DFT results

With PET-OMAD-S (machine-learned potential), we obtain for Si-site As in FeSi-type RuSi in P2_13 (site fraction 1/16) a substitution energy of 1.14 eV. Calculations on monoclinic VP2O7 in P2_1 with r2SCAN yield a net magnetic moment of 0.10 μB/atom. With PBEsol, we obtain for the (10-10) surface of C14 ScMn2 in P63/mmc (8.4 Å film) (remark: doubtful) a work function of 3.29 eV. Calculations on a neutral H interstitial in WN in P63/mmc (36-atom cell) with LAK yield a density of states within about 0.4 eV of the Fermi level of 0.382 states/eV per atom. With LDA, we obtain for a (100)-oriented surface of tetragonal TaSiAs in P4/nmm (5.2 Å thin film) (remark: doubtful: it includes the strain energy of another functional's geometry) a surface energy of 2.33 J/m2. In the lab, Ga2O3 (C2/m) shows a volume of 10.44 Å³/atom (273 K, diffraction). Calculations on alpha-Ga2O3 in R-3c with PBEsol yield a volume of 9.7 Å³/atom. With PBEsol, we obtain for a neutral Ge-site vacancy in tetragonal GeSiO4 in I4_1md (48 atoms/cell) a mean outward shift of the defect site's first shell of neighbours of 0.060 Å and a largest shift of a host atom of 0.134 Å. With PBEsol, we obtain for monoclinic Mn2IrPt in C2/m (remark: not the ground state) a lattice constant a of 9.012 Å, a lattice constant b of 5.282 Å, a lattice constant c of 7.769 Å, a density of 16.20 g/cm³, a mean distance to the nearest neighbour of 2.580 Å and a β of the conventional cell of 124.2 °. Calculations on orthorhombic K5NaMnCl8 in Immm with PET-OMat-S (machine-learned potential) yield a volume of 31.5 Å³/atom. With PBEsol, we obtain for the (010) surface of Ru2PAs in Pmc21 (19.4 Å film) (remark: doubtful: it includes the strain energy of another functional's geometry) a surface energy of 2.19 J/m2. With rev-vdW-DF2, we obtain for trigonal WMoSeTe3 in P3m1 a calculated widest gap near the Fermi level of 0.628 eV and a calculated gap between filled and empty levels of 0.628 eV. With PBE, we obtain for a (001)-oriented surface of monoclinic Ir2SbAsS2 in P2_1 (17.7 Å thin film) (remark: doubtful: it includes the strain energy of another functional's geometry) a surface energy of 1.14 J/m2.